crystal & space group & system & measured & method & remark & result \\
\hline
trigonal Gd$_{3}$O(CO$_{3}$)$_{3}$(OH) & P31c & - & - & DFT (r2SCAN) & - & bulk modulus B 90 GPa \\
rhombohedral Pt$_{9}$Y$_{2}$La & R$\bar{3}$m & - & - & DFT (r2SCAN) & - & net spin moment 0.00 μB/atom \\
SiS2 & Pna21 & - & SiS2 (I-42d): volume = 21.34 Å³/atom (diffraction) & r2SCAN+rVV10 & - & atomic volume 21.5 Å³ per atom \\
monoclinic TaPr$_{2}$LiO$_{6}$ & P2$_{1}$/c & - & - & hybrid DFT (HSE06) & 4f levels left out & calculated minimum direct band gap 5.65 eV \\
ScFe2Co4Pt9 & P4/mmm & (112) surface & - & DFT (r2SCAN) & - & work function φ 4.66 eV \\
PbLu15W7TcO48 & P1 & - & - & r2SCANh & - & density 9.58 g/cc; signed distance to the hull of all other phases (positive above) 18 meV atom⁻¹ \\
trigonal Al$_{2}$Mg$_{2}$Se$_{5}$ & P$\bar{3}$m1 & - & - & r2SCAN+rVV10 & - & net spin moment 0.00 μB/atom \\
tetragonal SnAlAgS$_{4}$ & I$\bar{4}$ & Be incorporated on the Al sublattice & - & the study of a defect (r2SCAN, along one configuration coordinate) & - & acceptor emission bandwidth at RT 0.29 eV; Huang-Rhys factor of the defect 7.3 \\
monoclinic WCuCs$_{3}$SeS$_{4}$ & P2$_{1}$/m & - & - & DFT (PBEsol) & - & bulk modulus B 12 GPa \\
rhombohedral RhZnKSe$_{3}$ & R3m & - & - & hybrid DFT (HSE06) & - & calculated minimum direct band gap 2.17 eV; calculated band gap including spin-orbit coupling 1.85 eV; density 5.39 g/cc; signed distance to the hull of all other phases (positive above) 14 meV atom⁻¹ \\
triclinic Mg$_{16}$Sb$_{8}$N$_{23}$F & P1 & - & - & r2SCANh & - & net spin moment 0.00 μB/atom \\
orthorhombic Sr$_{3}$NaSiS$_{3}$ & Pban & - & - & DFT (r2SCAN) & - & atomic volume 26.7 Å³ per atom \\
orthorhombic InCuTe$_{2}$ & Pmc2$_{1}$ & - & InCuTe2 (I-42d): volume = 29.33 Å³/atom (diffraction) & r2SCAN+rVV10 & - & atomic volume 29.8 Å³ per atom \\
Mg26AlSbSe26 & F-43m & - & - & HSEsol & - & calculated band gap 1.80 eV \\
PbBiCuO2Te & P4/nmm & - & - & r2SCAN+rVV10 & - & heat of formation -0.85 eV per atom \\
triclinic In$_{2}$Ni$_{2}$O$_{7}$ & P$\bar{1}$ & - & - & DFT (r2SCAN) & - & density 5.32 g/cc; signed distance to the hull of all other phases (positive above) 312 meV atom⁻¹; atomization energy per atom 4.14 eV per atom \\
tetragonal Ag$_{2}$BaGeS$_{4}$ & I$\bar{4}$2m & - & volume = 23.36 Å³/atom (diffraction) & r2SCAN+rVV10 & - & atomic volume 23.2 Å³ per atom \\
ReB2-type RuB$_{2}$(10$\bar{1}$0) surface & - & - & - & PET-MAD & - & MLIP molecular adsorption energy of H$_{2}$ (MLIP-relaxed structures) -0.60 eV \\
monoclinic Al$_{5}$Si$_{18}$C$_{20}$PN$_{4}$ & Pm & - & - & DFT (r2SCAN) & - & shear modulus of elasticity 183 GPa; modulus of elasticity in tension 430 GPa \\
tetragonal InLiI$_{2}$(001) surface & I$\bar{4}$2d & - & - & r2SCAN+rVV10 & perhaps lowered by a distortion & surface energy σ 0.18 J/m^2 \\
HfB2O5 & P21/c & - & - & PBE0 & - & calculated band gap 7.06 eV \\
trigonal Pb$_{2}$Zr$_{2}$Hf$_{2}$C$_{3}$ & P$\bar{3}$m1 & - & - & DFT (r2SCAN) & - & density 10.50 g/cc; signed distance to the hull of all other phases (positive above) 59 meV atom⁻¹; atomization energy per atom 6.64 eV per atom; Fermi-level density of states 0.28 per eV per atom \\
tetragonal TaBO$_{4}$ & I4$_{1}$/a & - & - & hybrid DFT (HSE06) & - & calculated band gap 4.74 eV \\
monoclinic Nb$_{4}$Li$_{2}$O$_{11}$(100) surface & C2/c & - & - & DFT (r2SCAN) & - & valence band maximum below the vacuum level 8.42 eV \\